DFT results

- Na2NiO2 (No. 71), neutral missing Ni atom, supercell of 35 atoms: HSEsol theoretical highest occupied to lowest unoccupied eigenvalue gap 1.582 eV, net μ_spin per cell 2 μB, maximum local spin moment 0.770 μB
- ordered Sn0.4Ge0.6 (No. 8), In dopant on a Ge site (site 6 of 6), 1 in every 18 substituted: r²SCAN DOS within ~0.4 eV of EF 0.120 states/eV per atom
- Na2Bi2S3Te (010) (No. 8), 4.2 Å thick layer: LDA conduction band minimum below the vacuum level 3.18 eV
- tetragonal potassium bifluoride (100), 5.6 Å thick layer: LDA conduction band minimum below the vacuum level 1.80 eV
- B2 LaHg (110), 16.6 Å thick layer: LDA theoretical electronic band gap 0.00 eV
- BiSbSeTe2, neutral Sb-on-Bi antisite (next to 3 Se and 3 Te) in a sheet, supercell of 20 atoms: PBE theoretical widest band gap in the vicinity of the Fermi level 0.830 eV, theoretical highest occupied to lowest unoccupied eigenvalue gap 0.830 eV
- ordered W0.75Mo0.25S2 (No. 25), P dopant on a S site (site 1 of 4), 1 in every 16 substituted: PBE+rVV10L (remark: doubtful: it includes the strain energy of another functional's geometry) substitutional energy 1.79 eV
- PbMgSeTe (No. 160), Au dopant on a Mg site, 25% Au doping: mBJ theoretical widest band gap in the vicinity of the Fermi level 0.264 eV, theoretical highest occupied to lowest unoccupied eigenvalue gap 0.000 eV
- ordered W0.5Mo0.5S2 (No. 8), nanosheet, 2-layer slab: HSE06@PBE (remark: doubtful) conduction band minimum below the vacuum level 3.81 eV
- ordered GaTe0.5Se0.5 (No. 160), nanosheet, 1 layer thick: LDA cleavage energy Ecl 0.16 J m⁻²
- α-germanium, substitutional Ga, 1 in every 32 substituted: PBE lattice constant a 5.768 Å, avg. dopant–NN distance (4 neighbors) 2.480 Å, relative change in mean atomic volume 0.041 %
- copper indium diselenide (11-20) (No. 156), 4.1 Å thick layer: PBEsol theoretical smallest direct gap 1.026 eV; vs observed: bulk CuInSe2 (tetragonal, I-42d): band gap 1.01 eV (direct)
- Ba2PdO3 (No. 71), neutral missing O atom (next to 2 Pd), supercell of 30 atoms: PBE DOS within ~0.4 eV of EF 0.293 states/eV per atom
- MgZnO2 (P3m1), (11-20) surface, 6.5 Å film: PBE theoretical smallest direct gap 2.395 eV; vs observed: MgZnO2 (alloy, P63mc): band gap 4.5 eV (film)
- ordered Na0.5Li0.5Cl (11-20) (No. 166), 5.6 Å thick layer: HSE06@PBE conduction band minimum below the vacuum level 1.58 eV
- In2NAs (100) (No. 31), 3.9 Å thick layer: r²SCAN conduction band minimum below the vacuum level 3.53 eV